First-principles data

Q: What does PBEsol+DMFT give for calcium ruthenium trioxide (CaRuO<sub>3</sub>) [P6<sub>3</sub>22]?
A: The largest screened d-shell local moment in the paramagnetic phase is 0.818 μB, the maximum instantaneous local moment of a d shell is 1.691 μB and the quasiparticle mass renormalization is 1.944.

Q: What does rev-vdW-DF2 give for the point defect S<sub>C</sub> (site 2 of 2) in Hf<sub>8</sub>C<sub>3</sub>N<sub>2</sub> [C2/m] (site fraction 1/6) (remark: doubtful: it includes the strain energy of another functional's geometry)?
A: The ΔE<sub>sub</sub> is 0.59 eV.

Task: estimate the LDA result for the (100) surface of Ni<sub>4</sub>ZnAl [C2/m] (film 11.5 angstroms in thickness).
Answer: electron work function 4.62 eV

Q: What does HSE06 give for greenockite (cadmium sulfide)?
A: The calculated maximum gap around the Fermi energy is 2.214 eV and the calculated electronic gap between occupied and empty levels is 2.214 eV.
Experiment gives CdS (P63mc) a band gap of 2.5 eV.

Q: What does PET-OMAD-S (machine-learned potential) give for the point defect Au<sub>Cd</sub> in orthorhombic cadmium diphosphide (site fraction 1/8)?
A: The ΔE<sub>sub</sub> is 0.19 eV.

Task: estimate the PET-MAD-S 1.6 (machine-learned potential) result for the point defect Pb<sub>Sn</sub> in Ba<sub>4</sub>CaAl<sub>5</sub>Sn [P-6m2] (site fraction 1/4).
Answer: ΔE<sub>sub</sub> 0.09 eV

Q: What does r2SCAN give for the (110) surface of MgZnSe<sub>2</sub> [Pna2<sub>1</sub>] (film 10.7 angstroms in thickness)?
A: The γ<sub>surf</sub> is 0.62 J/m2.

Q: What does HSE12s give for the (110) surface of VMo [Fd-3m] (film 17.2 angstroms in thickness)?
A: The density of states within about 0.2 eV of the Fermi energy is 0.763 states/eV per atom.

Q: What does PBEsol give for MgNbRuAl [F-43m] (remark: without LO-TO splitting)?
A: The highest Γ-point phonon frequency is 365 cm⁻¹.

Task: estimate the HISS result for the neutral point defect In<sub>Ag</sub> in AgInGa<sub>2</sub> [P4/mmm] (32-atom supercell).
Answer: density of states within about 0.4 eV of the Fermi energy 0.305 states/eV per atom

Task: estimate the HSE06 result for Tl<sub>2</sub>HfCl<sub>4</sub>IBr [Cm] (remark: doubtful: it includes the strain energy of another functional's geometry).
Answer: enthalpy of mixing ΔH<sub>mix</sub> from the C2/m end members Tl<sub>2</sub>HfCl<sub>4</sub>Br<sub>2</sub> and Tl<sub>2</sub>HfCl<sub>4</sub>I<sub>2</sub> 0.906 meV per atom

Task: estimate the HSE06 result for the neutral point defect La<sub>i</sub> in LaCr<sub>4</sub>Se<sub>8</sub> [R-3m] (26-atom supercell).
Answer: total magnetization of the cell 23.67 μB and max. atomic spin moment m<sub>s</sub> 3.081 μB

Q: What does r2SCAN+rVV10 give for a sheet of Bi<sub>5</sub>SbS<sub>2</sub>Te<sub>7</sub> [Cm] (2 layers thick)?
A: The CBM depth below vacuum is 4.53 eV.

Q: What does LDA give for In<sub>3</sub>Te<sub>4</sub> [R-3m]?
A: The density of states within about 0.4 eV of the Fermi energy is 0.250 states/eV per atom.

Task: estimate the PBEsol result for the point defect Hg<sub>Ga</sub> in Ga<sub>2</sub>S<sub>2</sub>Se [I4<sub>1</sub>md] (site fraction 1/12) (remark: doubtful).
Answer: total magnetization of the cell 0.231 μB and max. atomic spin moment m<sub>s</sub> 0.054 μB

Task: estimate the PBEsol result for PtPdSi<sub>2</sub> [P2<sub>1</sub>/m].
Answer: density of states within about 0.2 eV of the Fermi energy 0.237 states/eV per atom

Task: estimate the MGGAC result for the point defect Cu<sub>Rh</sub> (site 4 of 4) in Ru<sub>3</sub>Rh<sub>4</sub>Co<sub>7</sub> [P3m1] (25% Cu substitution).
Answer: density of states within about 0.4 eV of the Fermi energy 0.992 states/eV per atom, electron spin polarization in an energy window around E<sub>F</sub> -22.16 %, total magnetization of the cell 14.24 μB and max. atomic spin moment m<sub>s</sub> 2.047 μB

Q: What does r2SCAN+rVV10 give for the neutral point defect V<sub>Ca</sub> in Ca<sub>3</sub>Ni<sub>4</sub>Si<sub>4</sub> [I-43m] (33-atom supercell)?
A: The density of states within about 0.4 eV of the Fermi energy is 0.498 states/eV per atom.

Q: What does vdW-DF3-opt2 give for the neutral point defect V<sub>Ni</sub> in NiAu<sub>4</sub>Cu<sub>3</sub> [Pmmm] (32-atom supercell)?
A: The density of states within about 0.4 eV of the Fermi energy is 0.430 states/eV per atom.

Task: estimate the HSE06 result for the point defect Hg<sub>Cd</sub> (4-fold site) in Cd<sub>2</sub>OS [Pnma] (site fraction 1/16) (remark: doubtful: it includes the strain energy of another functional's geometry).
Answer: ΔE<sub>sub</sub> 1.48 eV

Task: estimate the WC result for a (10-10) film of Ca<sub>2</sub>Cu<sub>3</sub> (thickness ≈ 11 Å, Sr substituted for the outermost Ca) (remark: doubtful).
Answer: density of states within about 0.2 eV of the Fermi energy 0.555 states/eV per atom

Task: estimate the r2SCAN result for the (11-20) surface of Sr2Ag6In [P-3m1] (12.3 Å film).
Answer: avg. NN distance r<sub>NN</sub> 2.895 angstrom, slab thickness between the outermost nuclei 11.89 angstrom and smallest interatomic separation 2.753 angstrom

Q: What does PBEsol give for the (100) surface of HfGe<sub>2</sub>BiO<sub>8</sub> [I-4m2] (film 3.4 angstroms in thickness)?
A: The γ<sub>surf</sub> is 0.80 J/m2.

Task: estimate the PBEsol result for the point defect Se<sub>Te</sub> (next to 4 Hg) in MgCd<sub>2</sub>Hg<sub>2</sub>Te<sub>5</sub> [F222] (site fraction 1/15).
Answer: calculated maximum gap around the Fermi energy 0.252 eV and calculated electronic gap between occupied and empty levels 0.252 eV